- FePd3Ni12 (P4/mmm): EAM (force field) mean atomic volume 12 Å^3/atom
- ZnV2O4 (I41/amd), at 4 GPa: PBEsol density of states N(E) averaged over approximately EF ± 0.4 eV 0.603 states/eV per atom, maximum local spin moment 1.510 μB; vs experimental value: ZnV2O4 (I41/amd) at ambient pressure: ordered moment 0.65 μB (for V, 1.8 K, neutron powder diffraction)
- strontium calcium selenide SrCaSe₄ (No. 74): PBEsol mean atomic volume 27 Å^3/atom
- intermetallic CoPt₂Ni₅ (No. 139), uniaxial strain ∥ [001]: +0.75%: OFR2 density of states N(E) averaged over approximately EF ± 0.2 eV 1.152 states/eV per atom, near-EF spin polarization -66.14 %, maximum local spin moment 1.949 μB
- Ti4CoAg8Al3 (P4/mmm), at 8 GPa: r2SCAN cell length a 2.913 Å, lattice parameter c 29.19 Å, ρ_calc 8.006 g/cm^3, average nearest-neighbour interatomic distance 2.710 Å, mean Ag-site bond distance (CN = 13) 2.852 Å
- intermetallic Rh₂Pt₅ (No. 12): r2SCAN ΔHf 0.0 eV/atom
- HAlSeO₅ (No. 15), constrained to the HAlSO₅ lattice: r2SCAN average electron effective mass 0.61 m_e
- Au₂SbSe (No. 166): r²SCAN+SOC density of states N(E) averaged over approximately EF ± 0.2 eV 0.405 states/eV per atom, average band velocity magnitude at EF 8.259 10⁵ m/s
- L12 PuAl₃, ε_biax = +4.5% in the (001) plane, all other strains zero: r2SCAN density of states N(E) averaged over approximately EF ± 0.4 eV 0.989 states/eV per atom, maximum local spin moment 5.207 μB, elastic strain energy 41.83 meV/atom, mean in-plane stress σ∥ (positive = tensile) 7.339 GPa
- RuCo2Al3 (P4/mmm): r2SCAN mean atomic volume 12 Å^3/atom
- magnesium iridium zinc oxide MgIrZn₂O₆ (No. 146): MACE-MPA-0 (machine-learned potential) mean atomic volume 11 Å^3/atom
- Mn5Ga2Ge (I-4m2), +1% biaxial strain in the (001) plane: r2SCAN (remark: not the ground state) net magnetization 0.0 μB per atom
- Cd₃Mg₂S₃Te₂ (No. 119): r2SCAN minimum optical phonon frequency ω_min at the Γ point (imaginary modes negative) 35.73 cm-1
- intermetallic IrCo₂Cu₂Al (No. 44): r²SCAN+rVV10 calculated Eg 0.0 eV
- intermetallic Hf₃Pt (No. 63): PET-OMat-S (machine-learned potential) shear modulus (VRH average) 33.43 GPa, E_VRH 92.16 GPa, VRH Poisson's ratio 0.379, longitudinal sound speed in the polycrystalline material 3.418 km/s, polycrystalline transverse sound velocity 1.511 km/s, Debye temperature ΘD from the average sound velocity 184.9 K
- Cu2ZnSiS2Se2 (Fmm2): HSE06 (remark: doubtful) reciprocal of the direction-averaged inverse hole effective mass 0.475 m_e
- lead aluminum bismuth oxide Pb₂AlBiO₆ (No. 87): PBEsol mean atomic volume 13 Å^3/atom
- In2Te3 (Fmm2): PET-OMAD-S (machine-learned potential) (remark: doubtful: it includes the strain energy of another functional's geometry) ΔHf -0.2 eV/atom; vs experimental value: In2Te3 (F-43m): formation enthalpy -0.408 eV/atom (298 K)
- Sr3Ge2O7 (I4/mmm), +3% uniaxial strain along [110]: MACE-MPA-0 (machine-learned potential) elastic strain energy 7.808 meV/atom, σ_uniaxial (tensile > 0) 6.423 GPa
- lead sulfide PbS (No. 63): rVV10 (remark: doubtful) average electron effective mass 0.18 m_e; vs experimental value: PbS (Fm-3m): electron mass 0.1 m_e
- Zr2N2O (Cmc21), on the lattice of Ti2N2O: evGW@r²SCAN calculated Eg 1.8 eV
- Ti3MoCo2 (P-3m1): PBEsol mean atomic volume 13 Å^3/atom
- Mg2OsGa3 (R-3m): BEEF-vdW (remark: doubtful: it includes the strain energy of another functional's geometry) ΔHf -0.1 eV/atom
- intermetallic Fe₅Pt₄Ni (No. 123): PBEsol cell length a 2.659 Å, lattice parameter c 18.30 Å, ρ_calc 14.36 g/cm^3, average nearest-neighbour interatomic distance 2.607 Å, minimum first-shell coordination distance d_min of Fe 2.491 Å, longest center-to-vertex distance in the Fe coordination polyhedron 2.660 Å